molybdenum tungsten oxide MoWO₆ [Amm2], +1.6% biaxial strain parallel to (001) by PET-OMat-S (machine-learned potential) -> atomic volume 14.6 Å^3/atom
Ba₃In₂O₃Se₃ [Imm2] by PBE+D3 -> atomic volume 25.7 Å^3/atom
B2 AuZn by r2SCAN -> atomic volume 15.6 Å^3/atom; vs expt.: volume 15.48 Å³/atom (diffraction)
Ga5AlN5P [P3m1], at 16 GPa by PBEsol -> atomic volume 11.4 Å^3/atom
GdN [Fm-3m], at 4 GPa by SevenNet-l3i5 (machine-learned potential) -> atomic volume 15.1 Å^3/atom; vs expt.: GdN (Fm-3m) at ambient pressure: volume 15.62 Å³/atom (diffraction)
aluminum niobium oxide AlNbO₄ [Cmmm] by MACE-MPA-0 (machine-learned potential) -> atomic volume 10.7 Å^3/atom
antifluorite Li₂O, -1% biaxial strain parallel to (111) by PBE -> atomic volume 8.5 Å^3/atom; vs expt.: unstrained Li2O (Fm-3m): volume 8.26 Å³/atom (diffraction)
strontium aluminum tin oxide SrAl₂SnO₆ [I4̄2m] by MACE-MPA-0+D3(BJ) (machine-learned potential) -> atomic volume 10.4 Å^3/atom